hexagonal zinc monoselenide, [1-100] axis strained uniaxially by +1%; Stillinger-Weber (force field); energy relative to the unstrained cell 0.527 meV/atom; uniaxial stress, positive in tension 0.755 GPa
VBi2SbO8 [I-4, No. 82], under an applied pressure of 5 GPa; r2SCAN meta-GGA; change in volume -3.415 %
TiHf3C2Si2 [P3m1, No. 156]; PBEsol+DMFT; largest lasting moment of a d shell in the paramagnet 0.076 μB; largest instantaneous moment of a d shell 1.552 μB; mass enhancement of the quasiparticles 1.031
Zn3Ag2Sc3 [P-62m, No. 189]; TM; density of states within about 0.2 eV of the Fermi level 0.852 states/eV per atom
SrAlInSnO6 [R3]; r2SCAN meta-GGA; lattice constant a 5.361 Å; lattice constant c 14.68 Å; density 6.056 g/cm³; mean distance to the nearest neighbour 2.022 Å
ZrHf3C4 [I4/mmm, No. 139]; BEEF-vdW; density of states within about 0.2 eV of the Fermi level 0.137 states/eV per atom
YNaSSe [R3m, No. 160]; DD-r2SCANH; calculated smallest direct gap 4.282 eV
BeCd3N2O [P4/mmm, No. 123]; HSE06 hybrid DFT; calculated band gap 0.0 eV
Rh6MoSi [P4/mmm, No. 123]; DFT-LDA; calculated band gap 0.0 eV
Fr2MoCuI6 [Fm-3m], at 1.5 GPa; WC (remark: not the ground state); calculated band gap 0.0 eV
ZrTi2HfN4 [P3m1, No. 156], same cell size and shape as HfTi2MoN4; r2SCAN meta-GGA; mean distance to the nearest neighbour 2.154 Å; mean distance from the Zr site to its 6 nearest neighbours 2.231 Å
NaBC [P-6m2, No. 187]; PET-OMat-S (machine-learned potential); bulk modulus 136 GPa
PdTeSe4 [P2/m]; r2SCAN meta-GGA; energy of formation -0.1 eV per atom
AlHg2CuSe4 [I-42m, No. 121]; MACE-MPA-0 (machine-learned potential); volume 26 Å³ per atom
RbK4AuAs2 [R-3m]; HSE06 hybrid DFT; calculated smallest direct gap 1.718 eV
SnPbSe2 [P63mc]; BEEF-vdW; calculated smallest direct gap 1.505 eV
ZrV [P4/nmm]; DFT (PBEsol); resistivity from phonons at 300 K (in the basal plane) 35.89 μΩ cm; resistivity from phonons at 300 K (along c) 64.53 μΩ cm; electron-phonon coupling constant λ 0.749; electrons' mean free path at 300 K 2.329 nm
scandium oxide bromide [Imma, No. 74]; r2SCAN meta-GGA; calculated smallest direct gap 4.078 eV
Al2GaN3 [P4/nmm, No. 129], under an applied pressure of 5 GPa; rVV10; calculated band gap 2.4 eV [observed: Al2GaN3 (alloy, P63mc): band gap 4.87 eV (film, optical transmittance and reflectance)]
InSc2YN [P4/mmm, No. 123], [110] axis strained uniaxially by +0.75%; HSE06 hybrid DFT; lowest optical phonon at the zone centre (negative if imaginary) 113.6 cm⁻¹
diantimony triselenide [P-1, No. 2]; optB88-vdW; calculated smallest direct gap 1.208 eV [observed: Sb2Se3 (orthorhombic, Pnma): smallest direct gap 1.17 eV (298 K)]
Ti2WIn [P4/mmm], +3% uniaxial strain along [110]; r2SCAN meta-GGA; volume 18 Å³ per atom
CuCs5O2Te [P4/mmm, No. 123], under an applied pressure of 1.5 GPa; MACE-MPA-0 (machine-learned potential); volume 36 Å³ per atom
AgTaWMo [Pm]; DFT-LDA; energy of formation 0.3 eV per atom